Computed values

PBE+U predicts that NaBaCrO3 (Cmce) has a net magnetization of 0.00 Bohr magnetons per atom.

DFT-LDA predicts that Ca2CoAg (P4/mmm) has a net magnetization of 0.15 Bohr magnetons per atom.

PW91 predicts that CrFeO3 (#155) ((11-20) plane strained biaxially by +2.25%, remaining dimensions unchanged) has a net magnetization of 0.00 Bohr magnetons per atom.

r²SCAN gives WCo3PtNi3 (#115) a net magnetization of 0.51 Bohr magnetons per atom.

DFT-LDA predicts that NiPt (#166) (keeping the NiCu lattice) has a net magnetization of 0.22 Bohr magnetons per atom. Measurements on unstrained Ni0.5Pt0.5 (alloy, Fm-3m) find a saturation moment per atom of 0.22 μB (average moment per atom).

GGA-PBE predicts that Na2Ti2Sb2O (#139) ((110) plane strained biaxially by +3.6%, remaining dimensions unchanged) has a net magnetization of 0.08 Bohr magnetons per atom.

GGA-PBEsol gives LuMn6Sn6 (#191) (keeping the LuRe6Sn6 lattice) a net magnetization of 1.04 Bohr magnetons per atom.

GGA-PBEsol gives Mn3Ga (#223) (uniaxial [111] strain of -0.5%) a net magnetization of 0.21 Bohr magnetons per atom. As measured, unstrained Mn3Ga (tetragonal D0_22, I4/mmm) has a saturation moment per atom of 0.25 μB (approximate value).